DFT (PBE) run on GaAl2BN4 (Pm) finished: V/N = 9.7 A^3/atom
DFT (PBEsol) run on tetragonal Ti2RhRu (P4/mmm) finished: formation energy = -0.74 eV per atom
revPBE run on CsCdBr3 (P63/mmc), +1.8% shear strain between [11-20] and [1-100] finished: calculated bandgap energy = 3.07 eV [measured: unstrained CsCdBr3 (P63/mmc): optical gap = 4.1 eV (experimental value quoted from earlier work)]
PBE+D3(BJ) run on InSb3S6, nanosheet (remark: doubtful) finished: ionisation energy = 5.54 eV
AM05 run on trigonal MoNbN2 (P-3m1) finished: V/N = 10.1 A^3/atom
r2SCAN+D3(BJ) run on monoclinic SnBr4 (P21/c), under 6 GPa finished: largest Br–ligand distance in the first coordination shell = 2.437 Å, relative volume variation = -25.01 %
DFT (PBEsol) run on Zr2NbWC4 (C2/m), +2.4% uniaxial strain along [100] finished: V/N = 11.7 A^3/atom
DFT (PBEsol) run on hexagonal IrMn3 (P63/mmc), under biaxial strain of +0.8% in the (11-20) plane finished: lattice parameter a = 5.130 Å, c-axis length = 4.027 Å, volumetric mass density = 13.01 g/cm3, average nearest-neighbor distance = 2.435 Å, d_min(Mn–first shell) = 2.396 Å, largest Mn–ligand distance in the first coordination shell = 2.722 Å [measured: unstrained IrMn3 (L12 (AuCu3 type), Pm-3m): density = 11070 kg/m³, or 11.07 g/cm³]
PBE+D3(BJ) run on monoclinic P2Se3 (P21/c) finished: average P-site bond length (3 nearest neighbors) = 2.316 Å
PBE+U run on GdCo3Ga9 (R32) finished: lattice parameter a = 7.253 Å, c-axis length = 27.92 Å
CHGNet 0.3.0 (machine-learned potential) run on hexagonal GaP, ε_[11-20] = +2.4%, uniaxial finished: energy relative to the unstrained structure = 1.884 meV atom⁻¹, stress along the uniaxial loading direction (positive for tension) = 1.229 GPa
DFT (r2SCAN) run on cubic Nb2PbBaO6 (Fm-3m) finished: V/N = 13.6 A^3/atom